Crystal, Symmetry, Method, Remark, Heat of formation [eV atom⁻¹], observed
Ba2Pd4AuBi3, P-4m2, SevenNet-l3i5 (machine-learned potential), -, -0.61, -
Mg2Y3Al, P-3m1, MS2, doubtful: it includes the strain energy of another functional's geometry, -0.26, -
Tl2SbBi, F-43m, GGA-PBEsol, -, 0.20, -
In3Ga4Sb6As, Cm, GGA-PBEsol, -, -0.10, -
MnAu4Zn3, I4/mmm, OFR2, doubtful: it includes the strain energy of another functional's geometry, -0.19, -
Sr3Ga3Ge2TaO14, P321, r²SCAN, -, -2.60, -
MgFeRh4Al2, P4/mmm, HSE, -, -1.05, -
PuFe3B2, P6/mmm, AM05, doubtful, -0.38, -
ordered ZrW0.5Mo0.5, P4mm, RPA@r2SCAN, -, 0.07, -
Mo4Rh8Co3Ir, Cm, HSE, doubtful, -0.27, -
Sc5CoGa4, P4/mmm, GGA-PBEsol, -, -0.60, -
Cu4Sn, R-3m, TM, doubtful: it includes the strain energy of another functional's geometry, 0.26, -
NbNi3, P6_3/mmc, RPA@r2SCAN, -, -0.26, "NbNi3 (Pmmn): formation enthalpy -130 kJ/mol (give or take 0.049, by calorimetry)"
SnSb2O6, C2/c, r2SCAN+rVV10, -, -1.58, -
MgGa2Te4, I422, r2SCAN+D3(BJ), doubtful: it includes the strain energy of another functional's geometry, -0.41, -
ScGe2BiSe5, R3m, DFT-LDA, -, -0.69, -